Experimentally, MnO2 (Pnma) has a formation enthalpy of -520.1 kJ/mol (orthorhombic, 298 K).
Q: What does r²SCAN+U+rVV10 give for ramsdellite manganese dioxide?
A: The E_f is -1.8 eV/atom.

Task: estimate the DFT (r2SCAN) result for tetragonal ScNi2Si2 (space group I4/mmm, no. 139).
Answer: E_f -0.8 eV/atom

Q: What does DFT (PBE) give for hexagonal GdRhIn (space group P-62m, no. 189)?
A: The net spin moment is 0.0 μ_B/atom.

Task: estimate the DFT (r2SCAN) result for YMnAl (space group P-62m).
Answer: largest site-resolved magnetic moment 4.10 Bohr magnetons, magnetisation μ_0M 0.28 T, modulus of the electron spin polarization P(E_F) 31 % and FM stabilisation energy against the most favourable competing order -159.2 meV per magnetic atom

Task: estimate the DFT (r2SCAN) result for monoclinic Cs8Lu3Al5O16 (space group P21, no. 4).
Answer: net spin moment 0.0 μ_B/atom

Q: What does DFT (r2SCAN) give for tetragonal Ac4O5Te (space group I-4m2, no. 119)?
A: The calculated band-gap energy is 1.4 eV.

Task: estimate the DFT (r2SCAN) result for RbLiBeF4 (space group P63).
Answer: net spin moment 0.0 μ_B/atom

Q: What does DFT (r2SCAN) give for NaSrCo2F7 (space group Imma) (element: Na)?
A: The average binding energy of the Na atoms is 4.39 eV/atom, the average voltage for complete sodium deintercalation is 4.39 V, the volume change upon sodium uptake relative to the sodium-free structure is 1.6 %, the energy above competing phases after complete Na removal is 61 meV per atom and the gravimetric energy density as a cathode for Na-ion batteries is 326 Wh/kg.

In the lab, VCl2 (P-3m1) shows a cohesive energy of 3.98 eV per atom (heats of formation). In the lab, VCl2 (hexagonal, P-3m1) shows a density of 3.09 g/cm³.
Q: What does r²SCAN+rVV10 give for orthorhombic vanadium(II) chloride (VCl2) (space group Pnnm, no. 58)?
A: The ρ is 3.29 g cm⁻³, the energy relative to competing phases is 23 meV per atom and the cohesive energy is 4.27 eV/atom.

Task: estimate the DFT (r2SCAN) result for monoclinic CsPdAgAs2 (space group P21/m, no. 11).
Answer: E_f -0.3 eV/atom

Task: estimate the an optimally tuned hybrid (PBE-based) result for cubic ordered RbHg0.5Zn0.5F3 (space group Fm-3m, no. 225).
Answer: optimally tuned short-range exact-exchange fraction 39.2 % and spread Ω of the Wannier function used in the optimal tuning 0.72 Å²

Task: estimate the DFT (r2SCAN) result for hexagonal lithium zinc arsenide (LiZnAs) (space group P63mc, no. 186).
Answer: E_f -0.6 eV/atom

Task: estimate the PBEsol+DMFT at 600 K, paramagnetic result for rhombohedral CuNiF6 (space group R-3, no. 148) (double counting: following, kelvin: 600).
Answer: band gap of the paramagnetic state from DMFT 4.1 eV, DMFT long-time local moment along one axis in the paramagnetic state, maximum over sites 2.8 Bohr magnetons and largest instantaneous local magnetic moment along one axis from DMFT 2.82 Bohr magnetons

Q: What does r²SCAN+rVV10 give for cubic Cs2TlLuF6 (space group Fm-3m, no. 225)?
A: The net spin moment is 0.0 μ_B/atom.

In experiments on Zn2P2S6 (C2/m), the density is 3.24 g/cm³ (monoclinic, calculated from lattice parameters, X-ray).
Task: estimate the r²SCAN+rVV10 result for monoclinic zinc phosphorus trisulfide (Zn2P2S6) (space group C2/m, no. 12).
Answer: ρ 3.23 g cm⁻³, energy relative to competing phases -3 meV per atom and cohesive energy 3.42 eV/atom

In experiments on Li2ZnSnSe4 (Pc), the band gap is 2.0 eV (powder, diffuse reflectance).
Task: estimate the hybrid DFT (HSE06) result for monoclinic Li2ZnSnSe4 (space group Pc, no. 7).
Answer: calculated band-gap energy 2.6 eV

Task: estimate the DFT (r2SCAN) result for tetragonal BaIr2As2 (space group I4/mmm, no. 139).
Answer: modulus of rigidity 47 GPa and Young's modulus (Y) 120 GPa

Q: What does DFT (r2SCAN) give for MgHF3·H2O (space group P1)?
A: The E_f is -2.2 eV/atom.

Task: estimate the r²SCAN+rVV10 result for monoclinic BaLa2S4 (space group C2/m, no. 12).
Answer: volume per atom 29 Å^3/atom

Q: What does PBEsol+DMFT at 600 K with a fixed double counting give for CaCu5-type YCo5 (double counting: fixed, kelvin: 600)?
A: The magnetic-ion share of the DMFT DOS at the gap edge where that share is smaller (0 if gapless or if a wide band sets the gap) is 0.0 %.

Q: What does hybrid DFT (HSE06) give for CsRbLi2Si4 (space group Imma)?
A: The calculated direct gap E_g^dir is 1.32 eV.

Task: estimate the DFT (r2SCAN) result for tetragonal AgTiF6 (space group I4/mmm, no. 139).
Answer: largest site-resolved magnetic moment 0.65 Bohr magnetons, magnetisation μ_0M 0.00 T and FM stabilisation energy against the most favourable competing order -1.3 meV per magnetic atom

Q: What does r²SCAN+U give for K5Mo11O31 (space group P1) (remark: the magnetic order is undecided)?
A: The largest site-resolved magnetic moment is 0.93 Bohr magnetons, the magnetisation μ_0M is 0.09 T and the modulus of the electron spin polarization P(E_F) is 17 %.

Q: What does DFT (r2SCAN) give for monoclinic LaTcN3 (space group C2/c, no. 15)?
A: The net spin moment is 0.0 μ_B/atom.

Task: estimate the DFT (r2SCAN) result for BiMgF6 (space group R-3).
Answer: calculated direct gap E_g^dir 2.30 eV

Task: estimate the DD-r²SCANH result for KLiF2 (space group Pna21).
Answer: energy by which the lowest direct gap exceeds the band gap with the DD-r2SCANH functional 0.00 eV

Task: estimate the evGW0 from r²SCAN result for Sc(SO4)Br (space group C2/c).
Answer: E_g^dir (evGW₀) 7.35 eV

Q: What does r²SCAN+rVV10 give for Ruddlesden-Popper rubidium tetrachlorocadmate?
A: The calculated band-gap energy is 3.9 eV.

Q: What does DFT (r2SCAN) give for CsPH2 (space group P21/m)?
A: The ρ is 2.58 g cm⁻³, the energy relative to competing phases is 7 meV per atom and the cohesive energy is 2.56 eV/atom.

Q: What does DFT (r2SCAN) give for tetragonal Zr4N3 (space group I4/mmm, no. 139)?
A: The E_f is -1.7 eV/atom.

Task: estimate the DFT (r2SCAN) result for gamma-lithium metaborate.
Answer: modulus of rigidity 120.7 GPa and Young's modulus (Y) 293 GPa

Q: What does DFT (PBE) give for U2SbTe (space group P4/mmm)?
A: The calculated band-gap energy is 0.0 eV.